hexagonal Sc<sub>6</sub>CoTe<sub>2</sub> in P-62m by MACE-MPA-0 (machine-learned potential) -> V/N 22 Å3/atom
Cs2BaSi4 in Ima2 by r2SCAN+D4 -> V/N 35 Å3/atom
monoclinic HfSiN<sub>2</sub>O in Cm by DFT (PBE) -> V/N 15 Å3/atom
cubic copper(I) sulfide in Pn-3m, biaxially strained by -1.5% in the (001) plane by DFT (r2SCAN) -> V/N 20 Å3/atom [expt.: unstrained Cu2S (P43212): volume 15.02 Å³/atom (diffraction)]
cubic Ti<sub>3</sub>In in Pm-3m by PET-OMat-S (machine-learned potential) -> V/N 18 Å3/atom
antifluorite lithium sulfide in Fm-3m by PET-OMat-S (machine-learned potential) -> V/N 15 Å3/atom [expt.: volume 15.62 Å³/atom (diffraction)]
hexagonal HfCo<sub>6</sub>Ge<sub>6</sub> in P6/mmm, -2.4% [1-100] uniaxial strain by SevenNet-l3i5 (machine-learned potential) -> V/N 13 Å3/atom
monoclinic AlIn<sub>5</sub>As<sub>6</sub> in Cm, -3% [010] uniaxial strain by MACE-MPA-0 (machine-learned potential) -> V/N 28 Å3/atom
rhombohedral MgCdGeSiO<sub>6</sub> in R3 by DFT (r2SCAN) -> V/N 10 Å3/atom
trigonal GaAl<sub>2</sub>PAs<sub>2</sub> in P3m1, biaxially strained by +0.75% in the (0001) plane by rSCAN -> V/N 22 Å3/atom
rhombohedral InAlO<sub>3</sub> in R32, +2.25% [0001] uniaxial strain by SevenNet-0 (machine-learned potential) -> V/N 11 Å3/atom
cubic Cd<sub>3</sub>PdN in Pm-3m by SevenNet-l3i5 (machine-learned potential) -> V/N 17 Å3/atom
rhombohedral indium sulfide in R-3m, +2% [1-100] uniaxial strain by PET-OMat-S+D3(BJ) (machine-learned potential) -> V/N 22 Å3/atom [expt.: unstrained In2S3 (R-3c): volume 21.83 Å³/atom (diffraction)]
monoclinic TiNbAl<sub>6</sub> in C2/m by DFT (PBEsol) -> V/N 16 Å3/atom
cubic Be<sub>2</sub>Si in Fm-3m by DFT (r2SCAN) -> V/N 12 Å3/atom
monoclinic Sc<sub>3</sub>Ga<sub>3</sub>AlN<sub>7</sub> in Cm by PET-MAD-S 1.6 (machine-learned potential) -> V/N 10 Å3/atom
monoclinic MgCd<sub>4</sub>O<sub>5</sub> in Cm, -1% [010] uniaxial strain by PET-OMAD-S+D3(BJ) (machine-learned potential) -> V/N 15 Å3/atom
rhombohedral In<sub>2</sub>TeSe in R3m, at a pressure of 4 GPa by PBE+D3(BJ) -> V/N 29 Å3/atom
rhombohedral Y<sub>3</sub>In<sub>2</sub>N<sub>5</sub> in R-3m by PET-OMat-S (machine-learned potential) -> V/N 14 Å3/atom
tetragonal Ni<sub>9</sub>GaAl<sub>2</sub> in P4/mmm by SevenNet-l3i5 (machine-learned potential) -> V/N 11 Å3/atom
rhombohedral KScO<sub>2</sub> in R-3m, -1.5% [1-100] uniaxial strain by DFT (PBEsol) -> V/N 13 Å3/atom
rhombohedral Sc<sub>2</sub>BiAlO<sub>6</sub> in R3, +2% [0001] uniaxial strain by WC -> V/N 12 Å3/atom
monoclinic K<sub>4</sub>Na<sub>4</sub>SiGe<sub>3</sub>As<sub>8</sub> in C2, biaxially strained by -3.6% in the (001) plane by PET-OMat-S (machine-learned potential) -> V/N 28 Å3/atom
AgAl3 in C2/m by EAM (force field) -> V/N 17 Å3/atom
hexagonal hafnium monosilicide in P6<sub>3</sub>/mmc by PET-OMat-S (machine-learned potential) -> V/N 24 Å3/atom [expt.: HfSi (Pnma): volume 16.97 Å³/atom (diffraction)]
B2 lead selenide by rVV10 -> V/N 28 Å3/atom [expt.: PbSe (Fm-3m): volume 28.67 Å³/atom (298 K, diffraction)]
monoclinic SiGe in Cm, biaxially strained by -1% in the (010) plane by DFT (PBEsol) -> V/N 21 Å3/atom
monoclinic LiCoF<sub>4</sub> in P2<sub>1</sub>/c, +1% [100] uniaxial strain by DFT (PBE) (remark: not the ground state) -> V/N 11 Å3/atom [expt.: unstrained LiCoF4 (P21/c): volume 10.61 Å³/atom (diffraction)]
LuScSi2O7 in C2, at 2 GPa by DFT (r2SCAN) -> V/N 12 Å3/atom
cubic Ge<sub>5</sub>C<sub>3</sub> in P-43m by DFT-LDA -> V/N 14 Å3/atom
triclinic SnSeS in P1, biaxially strained by +1% in the (001) plane by PBE+D3(BJ) -> V/N 24 Å3/atom
tetragonal Ba<sub>2</sub>ZrTiO<sub>6</sub> in P4/mmm, +3% [001] uniaxial strain by DFT (PBEsol) -> V/N 14 Å3/atom